(110)-oriented intermetallic Sc<sub>2</sub>NbZn surface in P4/mmm, 8.7 Å thick layer by HSE06 → calculated band gap 0.00 eV
intermetallic HfPt<sub>6</sub>Ga in P4/mmm by HSE06 → calculated band gap 0.00 eV
CsHg<sub>2</sub>GaTe<sub>4</sub> (cesium mercury gallium telluride) in I222, (001) surface, 14.1 Å thick layer by rMS-RPBEl → calculated band gap 1.74 eV
Cd4ZnSSe4 in Imm2 by HSEsol → calculated band gap 1.52 eV
Ruddlesden-Popper Sr2TiO4 in I4/mmm by HSE06 → calculated band gap 3.55 eV; vs experiment: band gap = 3.52 eV (powder, 295 K, diffuse reflectance)
Ag2TeCl6 in R-3, sheet, 2 layers by rev-vdW-DF2 → calculated band gap 2.31 eV
Ag<sub>2</sub>GaAlTe<sub>4</sub> (silver gallium aluminum telluride) in Fmm2 by HSE06 → calculated band gap 0.94 eV
LuCoH<sub>3</sub> (lutetium cobalt hydride) in Cmcm, (100) surface, 3.5 Å thick layer by PBEsol (remark: doubtful: the gap is so narrow that the bands may be crossed or inverted) → calculated band gap 0.14 eV